Compound; Space group; Theory; Result; experiment
Na2SO4-II; -; HSE06; theoretical band gap 7.19 eV; -
Tc4 U1 Zr3 (112) surface; Pmmm; r²SCAN; surface energy 2.02 J/m²; -
Cu2 In1 S1 Se2; Cmc21; r²SCAN; energy of formation -0.47 eV per atom; -
Ca2 Cu2 Si1 (001) surface; Immm; r²SCAN; surface energy 0.70 J/m²; -
O4 Ru1 Ta1 (100) surface; Cmmm; r²SCAN; surface energy 0.77 J/m²; -
B4 Mo3 Ti3 (113) surface; Amm2; r²SCAN; surface energy 3.20 J/m²; -
V4 Zn1; I4/mmm; r²SCAN; "largest atomic moment 1.47 μB; magnetisation 0.00 T; size of the spin polarisation at Fermi level 0.00 %; lead of parallel spins over the best other order -74 meV per magnetic atom"; -
L10 NiPt; P4/mmm; r²SCAN; "largest atomic moment 0.97 μB; magnetisation 0.57 T; size of the spin polarisation at Fermi level 61 %; lead of parallel spins over the best other order 37 meV per magnetic atom"; "Ni0.5Pt0.5 (alloy, Fm-3m): ordered moment = 0.28 μB (for Ni, magnetic diffuse neutron scattering); NiPt (disordered, Fm-3m): saturation moment per atom = 0.25 μB (disordered, vibrating sample magnetometer)"